DFT results

We ran RPBE on monoclinic MoW2Zr (space group P2/m, no. 10) (remark: without LO-TO splitting) and found that its highest zone-center phonon is 253 cm⁻¹.
Measurements on YTaO4 (P2/c) find a volume of 12.22 Å³/atom (diffraction). We ran SevenNet-0 (machine-learned potential) on YTaO4 (space group P-4m2) and found that its volume is 12 Å³ per atom.
As measured, AuCu (P4/mmm) has a = 2.8, c = 3.67 Å (diffraction). As measured, AuCu (tetra-auricupride, P4/mmm) has a density of 15.03 g/cm³. When L10 AuCu (space group P4/mmm) is calculated with GGA-PBEsol, the density is 15.22 g/cm³, the mean distance to the nearest neighbour is 2.681 Å, the lattice constant a is 2.808 Å and the mean distance from the Au site to its 12 nearest neighbours is 2.723 Å.
As measured, unstrained HfSiO4 (I41/amd) has a volume of 10.73 Å³/atom (diffraction). When monoclinic HfSiO4 (space group P2, no. 3) (-2.25% uniaxial strain along [010]) is calculated with r²SCAN, the volume is 18 Å³ per atom.